Calculated properties

Q: What does HSE06 give for Bi2HgS4 [Fd-3m]?
A: The calculated energy band gap is 0.61 eV.
Experimentally, Bi2HgS4 (C2/m) has a band gap of 1.41 eV (powder, diffuse reflectance).

Task: estimate the r2SCAN+rVV10 result for LuAlTeO6 [P312].
Answer: ρ 6.88 g cm⁻³, ΔE vs. competing phases -4 meV atom⁻¹ and cohesive energy (E_coh) 5.74 eV atom⁻¹

Task: estimate the r2SCAN+rVV10 result for PbLaO2Cl [I4mm].
Answer: ρ 6.78 g cm⁻³, ΔE vs. competing phases 35 meV atom⁻¹ and cohesive energy (E_coh) 5.49 eV atom⁻¹

Task: estimate the r2SCAN+rVV10 result for NbTeCl [R3m].
Answer: calculated energy band gap 1.15 eV

Task: estimate the HSE06 result for KLiF2 [I-42d].
Answer: calculated energy band gap 8.74 eV

Q: What does r²SCAN give for CaZnSi [F-43m]?
A: The ρ is 3.53 g cm⁻³, the ΔE vs. competing phases is 239 meV atom⁻¹, the cohesive energy (E_coh) is 3.03 eV atom⁻¹ and the DOS at E_F is 0.09 per eV per atom.

Task: estimate the strained cells' stresses (r2SCAN+rVV10) result for pyrite iron(II) disulfide (temperature: 300, carriers: holes, doping: 19).
Answer: input longitudinal modulus for the AMSET calculation 360 GPa

Q: What does PBEsol give for Ca2HgN [P-3m1]?
A: The calculated energy band gap is 0.00 eV.

Q: What does r²SCAN give for β-lithium orthotantalate?
A: The ε_∞ is 3.57, the min. optical phonon freq. (Γ point) is 100 1/cm and the highest zone-centre phonon wavenumber with the longitudinal-optical (LO) correction is 831 1/cm.

Q: What does r²SCAN give for MnP-type zirconium monotelluride [Pnma]?
A: The ρ is 7.33 g cm⁻³, the ΔE vs. competing phases is 25 meV atom⁻¹, the cohesive energy (E_coh) is 4.99 eV atom⁻¹ and the DOS at E_F is 0.37 per eV per atom.

Task: estimate the r²SCAN result for CaPtP [P-6m2].
Answer: atomic volume 19.9 A^3/atom

Q: What does r²SCAN give for Li12CaGe4 [Im-3] (spin polarisation off)?
A: The formation enthalpy is -0.06 eV atom⁻¹.

Q: What does HSE06 give for LiZnSi2P [R3m]?
A: The calculated energy band gap is 0.76 eV.

Q: What does r2SCAN+D4 give for gallium(I) tetrachloroaluminate [I-42m]?
A: The atomic volume is 28.2 A^3/atom.

Q: What does r2SCAN, of the electrons alone, at long wavelengths give for Pb2ZnF6 [I4/mmm]?
A: The real part of the refractive index is 1.817 and the Δn is 0.053.

Task: estimate the PBEsol result for AcTe [Fm-3m].
Answer: formation enthalpy -1.51 eV atom⁻¹

Task: estimate the HSE06 result for calcium imide [R3m].
Answer: calculated minimum direct band gap 3.98 eV

Task: estimate the r²SCAN result for LiPdZnIn [F-43m].
Answer: ρ(300 K) for 8 nm × 8 nm wire from r2SCAN 17.3 μΩ-cm

Task: estimate the the learned potential PET-MAD, at its own relaxed structure and not DFT's result for Hf4Ti2C [P-3m1].
Answer: volume V after geometry optimisation with a machine-learned force field 18.38 A^3/atom, ML-potential energy of formation for structures optimised with the same potential -0.310 eV atom⁻¹ and ΔE_MLIP vs. competing phases (all phases MLIP-relaxed) 21 meV atom⁻¹

Q: What does r²SCAN give for Cs3InF6 [Fm-3m]?
A: The atomic volume is 23.0 A^3/atom.

Task: estimate the Boltzmann equation in r2SCAN result for osmium diselenide [Pnnm] (temperature: 300).
Answer: average κ_L at 300 K (BTE, r2SCAN) 29.30 W/(m·K)

Q: What does r²SCAN give for Be3WN4 [P63mc]?
A: The atomic volume is 8.9 A^3/atom.

Q: What does r2SCAN+D4 give for VTe4I [P-1]?
A: The atomic volume is 31.9 A^3/atom.

Q: What does an optimally tuned hybrid with spin-orbit coupling give for NaSnN [P63mc]?
A: The calculated energy band gap is 1.75 eV.